First-principles data

Formula  Symmetry  Case  Method  Remark  Result  observed
MgAl2O4  R3m  Si substituting for Al (4-fold site), 1 in 8  GGA-PBEsol  -  lattice constant a 5.679 Å; c lattice constant 14.54 Å; mean dopant-site bond length (CN = 4) 1.934 Å; per-atom volume change ΔV/V0 2.290 %  -
MgCdZn2S4  R3m, no. 160  -  GGA-PBE  -  lattice constant a 3.972 Å; c lattice constant 39.22 Å  -
TiSi3O8  Immm, no. 71  -  GGA-PBEsol  -  lattice constant a 5.539 Å; unit cell dimension b 6.047 Å; c lattice constant 6.150 Å  -
YSc2AlN4  P2/m, no. 10  -  DFT-LDA  -  lattice constant a 5.464 Å; unit cell dimension b 3.157 Å; c lattice constant 5.501 Å  -
PdPtSi2  P21/m, no. 11  -  GGA-PBEsol  -  lattice constant a 5.543 Å; unit cell dimension b 3.555 Å; c lattice constant 5.978 Å; β angle of the conventional unit cell 90.12 deg  -
Cu6As2P3Br3  R3  -  GGA-PBE  -  lattice constant a 11.74 Å; c lattice constant 7.697 Å  -
ordered Sc0.75In0.25N  Pm-3m, no. 221  -  r2SCAN meta-GGA  -  lattice constant a 4.554 Å  -
Cd8Zn3HgS2Se10  P1, no. 1  Bi incorporated on the Se sublattice (Bi_Se) (site 4 of 10), 1 in every 10 substituted  GGA-PBE  -  lattice constant a 8.215 Å; unit cell dimension b 8.457 Å; c lattice constant 11.26 Å; mean dopant-site bond length (CN = 4) 2.783 Å; per-atom volume change ΔV/V0 2.483 %  -
sodium sulphate-V  -  F incorporated on the O sublattice (F_O), 1 in every 16 substituted  r2SCAN meta-GGA  -  lattice constant a 6.005 Å; unit cell dimension b 9.850 Å; c lattice constant 12.19 Å; average distance from the dopant site to its nearest neighbor 2.150 Å; per-atom volume change ΔV/V0 3.016 %  -
ordered Ge0.75Sn0.25  C2/m, no. 12  -  GGA-PBEsol  -  lattice constant a 15.46 Å; unit cell dimension b 4.157 Å; c lattice constant 7.207 Å  -
ordered Zr0.5Ti0.5N  R-3m, no. 166  Mo incorporated on the Ti sublattice (Mo_Ti), 1 in every 7 substituted  GGA-PBE  -  lattice constant a 3.150 Å; c lattice constant 15.24 Å; mean dopant-site bond length (CN = 6) 2.233 Å; per-atom volume change ΔV/V0 0.207 %  -
Ge2SbGaTe5  P3m1  Zn substituting for Sb, 1 in 4  rev-vdW-DF2  -  lattice constant a 4.171 Å; c lattice constant 16.76 Å; mean dopant-site bond length (CN = 6) 3.017 Å; per-atom volume change ΔV/V0 -1.141 %  -
ScIn2AlO6  R3, no. 146  Sn incorporated on the Sc sublattice (Sn_Sc), 1 in every 4 substituted  GGA-PBEsol  -  lattice constant a 5.295 Å; c lattice constant 14.15 Å; mean dopant-site bond length (CN = 6) 2.104 Å; per-atom volume change ΔV/V0 1.438 %  -
BP  R-3m  -  GGA-PBE  -  lattice constant a 3.221 Å; c lattice constant 15.78 Å; volumetric mass density 2.936 g cm⁻³; mean nearest-neighbor separation 1.870 Å; minimum nearest-neighbour distance 1.775 Å  BP (diamond-like, F-43m): density = 2.966 g/cm³
Mg2CdZn3Se6  P3m1, no. 156  -  GGA-PBEsol  -  lattice constant a 4.097 Å; c lattice constant 20.28 Å  -
Sr2NbTiO6  P4/mmm  -  DFT-LDA  -  lattice constant a 3.931 Å; c lattice constant 7.854 Å; volumetric mass density 5.637 g cm⁻³; mean nearest-neighbor separation 2.105 Å; average nearest-neighbor distance around Nb (CN = 6) 1.970 Å  -
ordered Hf0.75Ti0.25O2  I-42m, no. 121  -  GGA-PBEsol  -  lattice constant a 4.984 Å; c lattice constant 10.29 Å  -
KCrAs2S7  C2, no. 5  -  GGA-PBEsol  -  lattice constant a 8.862 Å; unit cell dimension b 9.796 Å; c lattice constant 6.336 Å; volumetric mass density 2.838 g cm⁻³; mean nearest-neighbor separation 2.303 Å; β angle of the conventional unit cell 98.14 deg  -
MoSSe  P-3m1, no. 164  N incorporated on the S sublattice (N_S), 1 in every 8 substituted  PBE+D3(BJ)  -  lattice constant a 3.201 Å; c lattice constant 12.37 Å; mean dopant-site bond length (CN = 3) 1.996 Å; per-atom volume change ΔV/V0 -1.127 %  -
CuInSSe  R3m, no. 160  -  GGA-PBE  -  lattice constant a 4.023 Å; c lattice constant 20.11 Å  -
TaMo2  Fmmm, no. 69  -  GGA-PBE  -  lattice constant a 3.204 Å; unit cell dimension b 4.595 Å; c lattice constant 13.46 Å; volumetric mass density 12.50 g cm⁻³; mean nearest-neighbor separation 2.727 Å; minimum nearest-neighbour distance 2.697 Å  -
MgZnO2  R3m  -  GGA-PBE  -  lattice constant a 3.270 Å; c lattice constant 15.90 Å; volumetric mass density 4.118 g cm⁻³; mean nearest-neighbor separation 1.991 Å; minimum nearest-neighbour distance 1.986 Å  -
W2S3Te  P3m1  As substituting for S (site 3 of 3), 1 in 12  PBE+D3(BJ)  -  lattice constant a 3.250 Å; c lattice constant 12.39 Å; mean dopant-site bond length (CN = 3) 2.551 Å; per-atom volume change ΔV/V0 -0.040 %  -
VTiCN  R3m, no. 160  Hf incorporated on the Ti sublattice (Hf_Ti), 1 in every 7 substituted  GGA-PBEsol  -  lattice constant a 2.964 Å; c lattice constant 14.57 Å; mean dopant-site bond length (CN = 6) 2.169 Å; per-atom volume change ΔV/V0 1.998 %  -
WTiRu2O8  Cmm2, no. 35  -  GGA-PBE  -  lattice constant a 6.706 Å; unit cell dimension b 6.781 Å; c lattice constant 5.740 Å  -
MgZn2O3  Cm, no. 8  -  DFT-LDA  -  lattice constant a 5.558 Å; unit cell dimension b 9.624 Å; c lattice constant 5.140 Å  -
SiGe  C2/c  Ga substituting for Si, 1 in 16  GGA-PBE  -  lattice constant a 7.953 Å; unit cell dimension b 7.924 Å; c lattice constant 6.892 Å; mean dopant-site bond length (CN = 4) 2.446 Å; per-atom volume change ΔV/V0 0.657 %  -
P-Ti3AlC  -  Si incorporated on the Al sublattice (Si_Al), 1 in every 8 substituted  GGA-PBEsol  -  lattice constant a 4.134 Å; mean dopant-site bond length (CN = 12) 2.877 Å; per-atom volume change ΔV/V0 -0.551 %  -
V2NbC3  P-3m1  -  GGA-PBE  -  lattice constant a 3.032 Å; c lattice constant 7.368 Å; volumetric mass density 6.534 g cm⁻³; mean nearest-neighbor separation 2.123 Å; average nearest-neighbor distance around C (CN = 6) 2.139 Å  -
InFeO3  P63/mmc, no. 194  -  DFT-LDA  -  lattice constant a 3.260 Å; c lattice constant 11.77 Å  a = 3.327, c = 12.175 Å (296 K, diffraction)
Ba2SrO3  P-3m1, no. 164  -  GGA-PBE  -  lattice constant a 3.864 Å; c lattice constant 9.498 Å  -
MnBi2Te4  R-3m, no. 166  -  PBE+D3(BJ)  not the ground state  lattice constant a 4.280 Å; c lattice constant 40.42 Å; volumetric mass density 7.639 g cm⁻³; mean nearest-neighbor separation 2.973 Å; average interlayer distance d 13.47 Å  a = 4.309, c = 40.679 Å (10 K, neutron powder diffraction)